Simulation summary

formula & space group & case & functional & remark & result & measured \\
\hline
InGa$_{2}$P$_{3}$ & P3m1 & +1.5% biaxial strain in (0001), no Poisson relaxation & PBEsol & - & mean NN distance 2.397 Å; d$_{min}$(Ga–first shell) 2.357 Å; maximum first-shell Ga–neighbour separation r$_{max}$ 2.427 Å & - \\
Cs2PtCl4 & P4/mmm & - & r2SCAN & - & wavenumber of the lowest-lying optical phonon at the Brillouin zone centre (negative if imaginary) 53.66 cm⁻¹ & - \\
BaSiN$_{2}$ & R3m & lattice parameters set to PbSiN$_{2}$ values & PET-MAD-S 1.6+D3(BJ) (machine-learned potential) & without LO-TO splitting & maximum zone-center phonon frequency (no LO-TO splitting) 1040 cm⁻¹ & - \\
Fe$_{3}$Co$_{2}$Pt & P$\bar{3}$m1 & - & EAM (force field) & - & wavenumber of the lowest-lying optical phonon at the Brillouin zone centre (negative if imaginary) 120.9 cm⁻¹ & - \\
MoCoAl$_{10}$ & R$\bar{3}$ & +2.4% (0001) biaxial strain & LDA & - & density of states N(E) averaged over approximately E$_{F}$ ± 0.4 eV 0.470 states/eV per atom; strain energy per atom 8.998 meV per atom; half-trace of the in-plane stress tensor (compression negative) 3.988 GPa & - \\
ScBN$_{2}$ & P3m1 & - & PET-OMAD-S (machine-learned potential) & doubtful: the cell is unstable against strain in DFT & C$_{11}$ -1148 GPa; C$_{12}$ 1424 GPa; C$_{13}$ 161.6 GPa; C$_{33}$ 346.7 GPa; C$_{44}$ -904.4 GPa & - \\
Sc2GaN3 & C2/m & -3% uniaxial strain along [100], other dimensions held & PET-MAD-S 1.6 (machine-learned potential) & - & strain energy per atom 13.83 meV per atom; σ (uniaxial, tension positive) -14.12 GPa & - \\
BaWO$_{3}$ & Pm$\bar{3}$m & - & AM05 & - & calculated bandgap 0.0 eV & - \\
fcc Ta & - & - & rSCAN & - & volume 19 Å³/atom & Ta (P-421m): volume = 18.41 Å³/atom (diffraction) \\
LiYF$_{2}$I$_{2}$ & R3m & - & PBE+rVV10L & - & average electron effective mass 2.77 m₀ & - \\
RuCoNi$_{2}$Al$_{4}$ & R$\bar{3}$m & +0.8% (0001) biaxial strain & revPBE & - & calculated bandgap 0.0 eV & - \\
Pb$_{2}$TiSnO$_{6}$ & I4mm & +1% (001) biaxial strain & PBE & - & average electron effective mass 0.72 m₀ & - \\
ordered Sc$_{0.25}$Ga$_{0.75}$N & P$\bar{6}$m2 & at a pressure of 1.5 GPa & LDA & - & volume 11 Å³/atom & - \\
ordered Sn$_{1.5}$Ge$_{0.5}$SiN$_{4}$ & C2 & +1.6% axial strain along [010] at fixed cross-section & PBE & - & average electron effective mass 0.18 m₀ & - \\
fcc Ti & - & - & PBEsol & - & density of states N(E) averaged over approximately E$_{F}$ ± 0.2 eV 1.644 states/eV per atom; mean carrier speed at the Fermi energy 3.569 10⁵ m/s; G$_{Hill}$ 37.56 GPa; E$_{Hill}$ 101.6 GPa; C$_{11}$ 139.5 GPa; C$_{12}$ 101.8 GPa & Ti (P63/mmc): shear modulus = 44.8 GPa (polycrystal, 298 K), Young's modulus = 103 GPa (298 K, wire) \\
ordered Ge$_{0.9}$Si$_{0.1}$ & I$\bar{4}$m2 & shear strain of +3.6% between the [001] and [100] directions & Tersoff (force field) & - & strain energy per atom 6.069 meV per atom; shear stress τ 2.411 GPa & - \\